First-principles data

hybrid DFT (HSE06) predicts that O8SSeTe2 [Cm, #8] has a computed band gap of 4.16 eV.
PBE0 gives magnesium iron hydride (Mg2FeH6) [Fm-3m, #225] (+6.75% [110]/[001] shear strain) a computed band gap of 4.62 eV.
DFT (PBEsol) gives Si3GeC2 [Cmc21] a computed band gap of 1.02 eV.
hybrid DFT (HSE06) predicts that hafnium titanium molybdenum sulfide (HfTi3MoS10) [P3m1, #156] (using the HfTi3MoSe10 cell parameters) has a computed band gap of 0.00 eV.
hybrid DFT (HSE06) predicts that magnesium mercury zinc selenide (MgHg4Zn2Se7) [Imm2, #44] has a computed band gap of 0.75 eV.
hybrid DFT (HSE06) gives trirutile O6Ta2V (+2% biaxial (100) strain at constant perpendicular cell length) (remark: not the ground state) a computed band gap of 1.43 eV.
vdW-DF-C09 gives tin tantalum selenide (SnTaSe4) [C2/m, #12] a computed band gap of 0.00 eV.
DFT (PBEsol) gives gold nickel phosphide (Au5NiP) [P4/mmm, #123] a computed band gap of 0.00 eV.
GW (G0W0@HSE06) predicts that As2SO2 [P1] (P1 order with 67% unlike pairs) has a computed band gap of 4.98 eV.
GW (G0W0@HSE06) gives vacancy-ordered double perovskite Cl6PtRb2 ((001)-plane biaxial strain: -0.5%) a computed band gap of 4.76 eV.
RS-DDH gives Zn3V2O8 [R-3m] (+2% biaxial strain in the (0001) plane, other dimensions held) a computed band gap of 5.21 eV. When unstrained Zn3V2O8 (Cmce) is measured, the band gap is 2.96 eV (powder, UV-vis absorption edge with integrating sphere).
GW (G0W0@PBE) gives cesium lead bromide (CsPbBr3) [R-3c, #167] a computed band gap of 3.14 eV.